DFT results

Crystal  Space group  Case  Functional  Remark  Volume per atom [Å³/atom]  experiment
HfZnS3  No. 167  -  r2SCAN meta-GGA  -  20.9  -
CaAg4Zn2  I4/mmm  -  r²SCAN+SOC  -  18.3  -
KHO  No. 4  -  DFT-LDA  -  11.9  KHO (P21/c): volume = 14.04 Å³/atom (diffraction)
SrAg  Pm-3m  -  r²SCAN+D3(BJ)+SOC  -  28.7  SrAg (Pnma): volume = 31.64 Å³/atom (diffraction)
Ni2Zr2Y  No. 139  -  DFT (PBEsol)  -  19.4  -
Rb3KCl4F4  No. 38  -  PET-MAD-S 1.6 (machine-learned potential)  -  24.0  -
SnCdAgCuS2Te2  No. 5  -  rev-vdW-DF2  -  28.0  -
AlCu3Ba2  No. 8  -  DFT (PBEsol)  -  24.2  -
InBa2O3F  No. 129  -  r2SCAN meta-GGA  -  17.4  -
As3GaN4  No. 115  -  r2SCAN meta-GGA  -  13.9  -
GaInZn3S6  No. 160  -  GAM  -  22.1  -
D03 YMg3  -  -  vdW-DF-cx  -  24.2  -
chalcopyrite AlCuSe2  -  under uniaxial strain of +2.25% in the [110] direction  LC-ωPBE  -  21.3  unstrained AlCuSe2 (I-42d): volume = 21.54 Å³/atom (diffraction)
AuPt7  No. 225  -  TM  -  15.3  -
Cd5SSe3Te  No. 160  8 GPa  r2SCAN meta-GGA  -  26.0  -
BiMnLaO6  No. 149  -  r2SCAN meta-GGA  not the ground state  13.9  -